crystal & symmetry & system & functional & remark & result & observed \\
\hline
CoNiAgAl & Pmm2 & - & MS-B86bl & - & net spin moment 0.52 Bohr magnetons per atom & - \\
tetragonal Pt$_{2}$BaAs & I$\bar{4}$2d & [110] axis strained uniaxially by -3% & HSE & doubtful & D(E) averaged from about 0.2 eV below to about 0.2 eV above E$_{F}$ 0.205 states/eV per atom & - \\
ZnSe & Cm & - & r²SCAN & - & static k value 9.3 & ZnSe (F-43m): static permittivity = 9.1 (clamped) \\
orthorhombic GaBNAs & Pmc2$_{1}$ & using the GaBNP cell parameters & HSE & - & calculated bandgap energy 0.81 eV & - \\
rhombohedral ZnMg$_{3}$SeTe$_{3}$ & R3m & - & r²SCAN & doubtful: two programs disagree under PBEsol & unit cell dimension c 43.43 angstrom & - \\
tetragonal AlSr$_{2}$O$_{3}$H & I4mm & - & GGA-PBEsol & - & softest optical mode frequency at q = 0 (negative if unstable) 129.3 cm⁻¹; average electronic part of the relative permittivity 3.891; isotropically averaged refractive index n(λ → ∞) 1.973; Δn (n$_{e}$ − n$_{o}$) 0.028 & - \\
hexagonal ZrSiC$_{2}$ & P6$_{3}$mc & - & r²SCAN & - & bulk modulus 165 GPa & - \\
Rh2O3(II)-type In$_{2}$O$_{3}$ & - & ε$_{biax}$ = -3% in the (010) plane & r²SCAN & without LO-TO splitting & highest phonon wavenumber at q = 0 (without LO–TO splitting) 652 cm⁻¹ & unstrained In2O3 (cubic bixbyite, Ia-3): highest zone-centre phonon = 636.2 cm⁻¹ (single crystal, 10 K, Raman spectroscopy) \\
tetragonal SrSiN$_{2}$ & I$\bar{4}$2d & - & revM06 & - & calculated bandgap energy 6.34 eV & SrSiN2 (P21/c): band gap = 4.2 eV (powder, diffuse reflectance) \\
trigonal Ga$_{2}$ZnRh$_{2}$Mg & P$\bar{3}$m1 & - & r²SCAN & - & D(E) averaged from about 0.2 eV below to about 0.2 eV above E$_{F}$ 0.370 states/eV per atom; intraband plasma frequency ω$_{p}$ (isotropic average) 6.277 eV; Drude plasma frequency for light polarized in the basal plane 6.579 eV; c-axis Drude plasma frequency 5.626 eV; orientation-averaged ρλ product 10.08 10⁻¹⁶ Ω m²; basal-plane ρλ 9.449 10⁻¹⁶ Ω m² & - \\
monoclinic ordered W$_{0.5}$Mo$_{0.5}$ & P2$_{1}$/m & - & r²SCAN & - & λ 0.327; electron mean free path (EMFP) at 300 K 15.45 nm & - \\
tetragonal HgLi$_{2}$SiSe$_{4}$ & I$\bar{4}$ & - & PET-MAD-S 1.6 (machine-learned potential) & - & C$_{44}$ 22.38 GPa; isotropic Poisson ratio (VRH) 0.305; longitudinal sound speed in the polycrystalline material 3.420 km/s; aggregate shear-wave velocity V$_{S}$ 1.812 km/s; θ$_{D}$^el 207.7 K & - \\
orthorhombic PbCa$_{2}$Sb$_{2}$ & Immm & - & GGA-PBEsol & - & ΔE$_{f}$ -0.69 eV atom⁻¹ & - \\
rhombohedral WRbF$_{6}$ & R$\bar{3}$ & - & r²SCAN & doubtful: the cells may be in different spin or electronic states, so their differences needn't come from the stated change & softest optical mode frequency at q = 0 (negative if unstable) 76.82 cm⁻¹ & - \\
MgZn6Se7 & R3m & - & GGA-PBEsol & - & bulk modulus 62 GPa & - \\
tetragonal VBaO$_{2}$H & P4/mmm & - & BLYP & - & net spin moment 0.40 Bohr magnetons per atom & - \\
tetragonal CoAgB & P4/nmm & - & PET-OMat-S (machine-learned potential) & - & softest optical mode frequency at q = 0 (negative if unstable) 90.83 cm⁻¹ & - \\
tetragonal ZrS & P4/nmm & +1.6% biaxial strain parallel to (110), zero out-of-plane strain & GGA-PBEsol & - & D(E) averaged from about 0.2 eV below to about 0.2 eV above E$_{F}$ 0.691 states/eV per atom; strain energy 9.460 meV atom⁻¹; ⟨σ$_{∥}$⟩ (tension positive) 5.069 GPa & - \\
Ca2Co4B4ON & Cmmm & - & CHGNet 0.3.0 (machine-learned potential) & - & mean atomic volume 10.6 Å³/atom & - \\
Cu3Sn & P63/mmc & - & PET-OMAD-S (machine-learned potential) & without LO-TO splitting & highest phonon wavenumber at q = 0 (without LO–TO splitting) 215 cm⁻¹ & - \\
orthorhombic Hf$_{2}$CaSrO$_{6}$ & Imm2 & - & DD-PBE0 & - & calculated bandgap energy 6.41 eV & - \\
Hf8Pd & I4/mmm & - & MACE-MPA-0 (machine-learned potential) & - & C$_{44}$ 45.63 GPa; isotropic Poisson ratio (VRH) 0.415; longitudinal sound speed in the polycrystalline material 3.281 km/s; aggregate shear-wave velocity V$_{S}$ 1.248 km/s; θ$_{D}$^el 151.9 K & - \\
rhombohedral Au$_{2}$K$_{6}$Se$_{3}$S & R3 & - & WC & - & electron effective mass m* 0.41 m_0 & - \\
tetragonal Cs$_{2}$Mg$_{2}$SbBi & P4mm & - & optPBE-vdW & - & ΔE$_{f}$ -0.60 eV atom⁻¹ & - \\
CsRbCaCl4 & I4mm & - & r²SCAN & - & lattice constant a 5.353 angstrom; unit cell dimension c 16.94 angstrom; density ρ 2.738 g/cc; average nearest-neighbor distance ⟨d$_{NN}$⟩ 2.879 angstrom & - \\
Zr2Co2NiIr & C2/m & - & HISS & without LO-TO splitting & highest phonon wavenumber at q = 0 (without LO–TO splitting) 339 cm⁻¹ & - \\
Ga3TeSe2 & Cm & -0.5% biaxial strain in the (001) plane & r²SCAN+D3(BJ) & - & mean atomic volume 26.4 Å³/atom & - \\
trigonal Mo$_{2}$NbSe$_{2}$Te$_{4}$ & P3m1 & ε$_{biax}$ = -4.5% in the (0001) plane & PBEsol+DMFT & - & largest local d moment surviving at long times in the paramagnet 0.226 μB; maximum equal-time d-shell moment 1.763 μB; mass enhancement m*/m 1.124 & - \\
rhombohedral NiSiO$_{3}$ & R$\bar{3}$ & [0001] axis strained uniaxially by -2.25% & HSE & - & max. atomic spin moment m$_{s}$ 1.735 μB; strain energy 4.924 meV atom⁻¹; uniaxial tensile stress (negative in compression) -8.041 GPa & - \\
rhombohedral ZrBi$_{2}$CaO$_{6}$ & R3 & - & v2-sregTM & - & electron effective mass m* 0.91 m_0 & - \\
orthorhombic ordered Al$_{0.6}$In$_{0.4}$As & Imm2 & - & PBE0 & - & aggregate shear-wave velocity V$_{S}$ 2.897 km/s; θ$_{D}$^el 328.5 K & - \\
monoclinic Fe$_{2}$As$_{2}$O$_{7}$ & C2/m & - & HSE & doubtful: it relaxed to a cell whose proportions differ from the given one's by over 8% & net spin moment 0.73 Bohr magnetons per atom & - \\